First-principles data

With r²SCAN, we obtain for AgZn2InS4 (#121) (remark: without LO-TO splitting) a maximum zone-center phonon frequency (no LO-TO splitting) of 335 cm^-1.
Calculations on Li3Sc(BO3)2 (#14) with r²SCAN (remark: without LO-TO splitting) yield a maximum zone-center phonon frequency (no LO-TO splitting) of 1373 cm^-1.
With r2SCAN+rVV10, we obtain for Cd3I4Br2 (#59) (remark: without LO-TO splitting) a maximum zone-center phonon frequency (no LO-TO splitting) of 154 cm^-1.
Calculations on calcium monofluorophosphate (CaPO3F) (#11) with r²SCAN (remark: without LO-TO splitting) yield a maximum zone-center phonon frequency (no LO-TO splitting) of 1194 cm^-1.
Calculations on NaTlO (R3m) with r2SCAN+rVV10 (remark: without LO-TO splitting) yield a maximum zone-center phonon frequency (no LO-TO splitting) of 364 cm^-1.
Calculations on scandium aluminate (ScAlO3) (#194) with r²SCAN (remark: without LO-TO splitting) yield a maximum zone-center phonon frequency (no LO-TO splitting) of 800 cm^-1.
Calculations on Ba4Ti3O10 (#42) with r²SCAN (remark: without LO-TO splitting) yield a maximum zone-center phonon frequency (no LO-TO splitting) of 652 cm^-1.
With r2SCAN+D4, we obtain for tellurium dioxide (TeO2) (#113) (remark: without LO-TO splitting) a maximum zone-center phonon frequency (no LO-TO splitting) of 789 cm^-1. As measured, TeO2 (alpha-TeO2 tetragonal, P41212) has a highest zone-centre phonon of 784 cm⁻¹ (single crystal, polarized Raman).
With r²SCAN, we obtain for Na2CdF4 (#122) (remark: without LO-TO splitting) a maximum zone-center phonon frequency (no LO-TO splitting) of 406 cm^-1.
Calculations on Mg7Si3O13 (#218) with r2SCAN+rVV10 (remark: without LO-TO splitting) yield a maximum zone-center phonon frequency (no LO-TO splitting) of 988 cm^-1.
Calculations on RbSbB6O12 (#148) with r2SCAN+rVV10 (remark: without LO-TO splitting) yield a maximum zone-center phonon frequency (no LO-TO splitting) of 1513 cm^-1.
With r²SCAN, we obtain for Li2CuAs (#216) (remark: without LO-TO splitting) a maximum zone-center phonon frequency (no LO-TO splitting) of 401 cm^-1.
Calculations on Li2SbAsTe4 (#166) with r2SCAN+rVV10 (remark: without LO-TO splitting) yield a maximum zone-center phonon frequency (no LO-TO splitting) of 281 cm^-1.
With r2SCAN+rVV10, we obtain for LaBr4O2(ClO2) (P-1) (remark: without LO-TO splitting) a maximum zone-center phonon frequency (no LO-TO splitting) of 835 cm^-1.
With r2SCAN+rVV10, we obtain for Rb3AsO4 (Pnma) (remark: without LO-TO splitting) a maximum zone-center phonon frequency (no LO-TO splitting) of 825 cm^-1.
With r2SCAN+rVV10, we obtain for bismuth disulfide (BiS2) (#12) (remark: without LO-TO splitting) a maximum zone-center phonon frequency (no LO-TO splitting) of 494 cm^-1.
Calculations on AgPbBiSe3 (#156) with r2SCAN+rVV10 (remark: without LO-TO splitting) yield a maximum zone-center phonon frequency (no LO-TO splitting) of 168 cm^-1.
Calculations on Hg2SCN (#8) with r2SCAN+D4 (remark: without LO-TO splitting) yield a maximum zone-center phonon frequency (no LO-TO splitting) of 2126 cm^-1.
With r2SCAN+rVV10, we obtain for alpha-rubidium azide (remark: without LO-TO splitting) a maximum zone-center phonon frequency (no LO-TO splitting) of 2101 cm^-1. When it is measured, the highest zone-centre phonon is 2008 cm⁻¹ (infrared).
Calculations on gallium(III) sulfide (Ga2S3) (#44) with r2SCAN+rVV10 (remark: without LO-TO splitting) yield a maximum zone-center phonon frequency (no LO-TO splitting) of 407 cm^-1. In the lab, Ga2S3 (Cc) shows a highest zone-centre phonon of 407 cm⁻¹ (powder, Raman scattering).
With r²SCAN, we obtain for CTGS (Ca3Ga3TaSi2O14) (#150) (remark: without LO-TO splitting) a maximum zone-center phonon frequency (no LO-TO splitting) of 998 cm^-1.
With r²SCAN, we obtain for NaAsF6 (I4/m) (remark: without LO-TO splitting) a maximum zone-center phonon frequency (no LO-TO splitting) of 677 cm^-1.
Calculations on Na3LuTiO5 (#12) with HSE06 (remark: without LO-TO splitting) yield a maximum zone-center phonon frequency (no LO-TO splitting) of 624 cm^-1.
With r²SCAN, we obtain for PbZrS3 (#62) (remark: without LO-TO splitting) a maximum zone-center phonon frequency (no LO-TO splitting) of 399 cm^-1.
With PBEsol, we obtain for SbBO3 (#14) (remark: without LO-TO splitting) a maximum zone-center phonon frequency (no LO-TO splitting) of 1364 cm^-1.
Calculations on zirconium titanate (ZrTiO4) (#30) with PBEsol (remark: without LO-TO splitting) yield a maximum zone-center phonon frequency (no LO-TO splitting) of 782 cm^-1. As measured, ZrTiO4 (zirconium titanate, Zr/Ti disordered, Pbcn) has a highest zone-centre phonon of 790 cm⁻¹ (powder, Raman spectroscopy).
With PBEsol, we obtain for Na5CuO2Te (#123) (remark: without LO-TO splitting) a maximum zone-center phonon frequency (no LO-TO splitting) of 641 cm^-1.
With r²SCAN, we obtain for BaSiN2 (Cmce) (remark: without LO-TO splitting) a maximum zone-center phonon frequency (no LO-TO splitting) of 1077 cm^-1.
With r²SCAN, we obtain for arcanite (potassium sulfate) (remark: without LO-TO splitting) a maximum zone-center phonon frequency (no LO-TO splitting) of 1164 cm^-1. As measured, it has a highest zone-centre phonon of 1146 cm⁻¹ (powder, Raman).
Calculations on Te7O12F4 (C2/c) with r2SCAN+rVV10 (remark: without LO-TO splitting) yield a maximum zone-center phonon frequency (no LO-TO splitting) of 796 cm^-1.
With r²SCAN, we obtain for Na2Al2O(BO3)2 (#163) (remark: without LO-TO splitting) a maximum zone-center phonon frequency (no LO-TO splitting) of 1285 cm^-1.
With r²SCAN, we obtain for tungsten oxytribromide (WOBr3) (#12) (remark: without LO-TO splitting) a maximum zone-center phonon frequency (no LO-TO splitting) of 466 cm^-1.